| compound | space group | case | method | remark | result | measured |
|---|---|---|---|---|---|---|
| CsRbSn2Cl6 | P4/mmm | at 1 GPa | GGA-PBEsol | - | mean atomic volume 32 Å³ per atom | - |
| InTe | P63/mmc | +0.8% uniaxial strain along [11-20] | LDA | without LO-TO splitting | highest-frequency Γ mode without LO–TO splitting 214 cm^-1 | - |
| Co3NiSi8 | Cmmm | at 5 GPa | revTPSS | - | calculated E_gap 0.0 eV | - |
| zirconium(IV) silicate | P2₁ | - | GGA-PBE | - | calculated minimum direct band gap 4.787 eV | - |
| Ti₃TaSi₄ | Pmmm | - | optB88-vdW | - | DOS within ~0.2 eV of EF 0.558 states/eV per atom | - |
| In4Te2SeS | I-4m2 | - | PBE+D3(BJ) | doubtful: it includes the strain energy of another functional's geometry | formation energy -0.4 eV per atom | - |
| AgIn | C2/m | (001) in-plane biaxial strain of -1.5% | LDA | doubtful | ΔE vs. the undeformed cell 2.835 meV/atom | - |
| scandium orthotantalate | P-4m2 | pressurized to 2.5 GPa | GGA-PBEsol | doubtful | electron effective mass m* 0.64 m_e | - |
| lautite (CuAsS) | Pnma | (010) in-plane biaxial strain of +0.5% | PET-OMAD-S (machine-learned potential) | - | mean atomic volume 19 Å³ per atom | unstrained CuAsS (Pnma): volume 19.37 Å³/atom (diffraction) |
| KHgSb | P63/mmc | - | GGA-PBEsol | - | a 4.802 Å; c-axis length 10.14 Å; calculated density 5.930 g/cm3; mean NN distance 3.100 Å; distance from antimony to the closest atom in its first coordination shell 2.772 Å; first-shell Sb bond distance (max.) 2.772 Å | a = 4.78, c = 10.22 Å (powder diffraction) |
| zinc-blende CdSe | F-43m | +1% uniaxial strain along [110], other dimensions held | r²SCAN | - | calculated E_gap 1.1 eV | unstrained CdSe (zincblende, F-43m): band gap 1.7 eV (300 K) |
| GaBAs₂ | P-4m2 | in the AlBAs₂ lattice | GGA-PBE | - | second-order elastic constant C33 168.0 GPa; second-order elastic constant C44 75.48 GPa; polycrystalline Poisson's ratio ν (Hill average) 0.201; aggregate compressional wave velocity VP 5.758 km s⁻¹; shear sound speed (polycrystalline) 3.523 km s⁻¹; θD from elastic constants 437.6 K | - |
| 2H delafossite AuAlO₂ | - | - | GGA-PBE | without LO-TO splitting | highest-frequency Γ mode without LO–TO splitting 751 cm^-1 | - |
| MgO | Fm-3m | at 20 GPa | HSE | - | calculated minimum direct band gap 7.621 eV | MgO (rock-salt, Fm-3m) at ambient pressure: band gap 7.8 eV (approximate) |
| Zn₂SSe | Cm | sheared by +1.8% between the [001] and [010] axes | HSE06@PBE | - | calculated minimum direct band gap 2.761 eV | - |
| W3MoS7Te | - | sheet, -2.4% biaxial strain in its plane | r²SCAN | doubtful | electron effective mass m* 0.73 m_e | - |